Simulation summary

Calculations on KTlRuO4 (potassium thallium ruthenium oxide) in P-1, no. 2 with r2SCAN+rVV10 yield a number of 3p electrons per potassium atom in filled states of 5.9, a centre of gravity of the occupied K 3p states with respect to the top of the valence band of -12.67 eV, a number of 6s electrons per thallium atom in filled states of 1.7, a centre of gravity of the occupied Tl 6s states with respect to the top of the valence band of -3.95 eV, a number of 6p electrons per thallium atom in filled states of 0.6 and a centre of gravity of the occupied Tl 6p states with respect to the top of the valence band of -3.93 eV.
Calculations on Y8Sn3Te4Se in R-3m, no. 166 with r2SCAN+rVV10 yield a bulk modulus B of 63 GPa.
With r²SCAN, we obtain for LiLaNp2O8 (lithium lanthanum neptunium oxide) in Cmmm, no. 65 an n-type DOS effective mass of 20 m_0, an effective conduction band density of states (300 K) of 2.2e+21 per cm³, a CB1–CB2 separation within the CBM spin channel of 0.00 eV, a hole effective mass of 35 m_0, a density of states effective mass of holes of 16 m_0 and a 300 K effective density of valence-band states NV of 1.5e+21 per cm³.
With r²SCAN, we obtain for LiTa3O8 in Pmma a mean atomic volume of 12.3 Å^3/atom. When LiTa3O8 (C2/c) is measured, the volume is 11.41 Å³/atom (diffraction).
Calculations on intermetallic ZrCoRuAl in F-43m, no. 216 with r²SCAN yield a closest Co–Al contact distance of 2.66 Å, a closest Ru–Al contact distance of 2.66 Å and a closest Zr–Co contact distance of 2.66 Å.
With r2SCAN shifted to the HSE06 gap, we obtain for LiTlPtO4 in Imma an index of refraction along a at a wavelength of 589 nm of 2.43, a b-axis refractive index at 589 nm of 2.31 and a refractive index at 589 nm for light polarized along c of 2.38.
Calculations on intermetallic Ba5Au2Zn5 in C2/m, no. 12 with r²SCAN yield a spectral extent of optical hyperbolicity of 0.00 eV and an average interband ε₂ between 800 and 2500 nm of 35.
With r²SCAN, we obtain for Sr2CuGe2Si in Fmmm (remark: metallic, and in good metals electrons carry most of the heat) a Pugh's ductility index (B/G) of 1.26, a longitudinal wave velocity of 5.08 km/s, a speed of sound (transverse waves) of 3.16 km/s, a Debye velocity of 3.48 km/s, a Debye temp. of 362 K and a minimum lattice thermal conductivity of 0.77 W/(m·K).
Calculations on NbVFe2Sb2 in Pm with r²SCAN yield a C44 of 52.3 GPa, a C55 of 54.2 GPa, a C66 of 105 GPa, a C15 of 0.0 GPa, a C25 of -1.3 GPa and a C35 of -1.0 GPa.
With r²SCAN, we obtain for Ca2Au3In4Ge2 in Cmmm a ⟨V_Bader⟩(Ca) of 15.4 Å3, a ⟨V_Bader⟩(Au) of 28.6 Å3, a ⟨V_Bader⟩(In) of 21.7 Å3 and a ⟨V_Bader⟩(Ge) of 27.2 Å3.
Calculations on Sc3RuIn3Ge2 (scandium ruthenium indium germanide) in P-62m, no. 189 with r²SCAN yield a bare conduction-electron plasma energy Ep of 2.27 eV, a lowest unscreened intraband plasma energy over electric-field directions of 2.10 eV, a position of the lowest plasmon resonance of 14.16 eV, a fraction of incident sunlight absorbed by an opaque specimen of 50 %, a visible light transmittance of a 10 nm film of 19 % and a spectral extent of optical hyperbolicity of 0.00 eV.
With r2SCAN+U shifted to the HSE06 gap, we obtain for PbU4O12 (lead uranium oxide) in C2/m, no. 12 a RI at 589 nm (close to the ab-plane normal) of 2.18, a b-axis refractive index at 589 nm of 2.19 and a 589 nm refractive index along an indicatrix axis inclined at 8° to a of 2.20.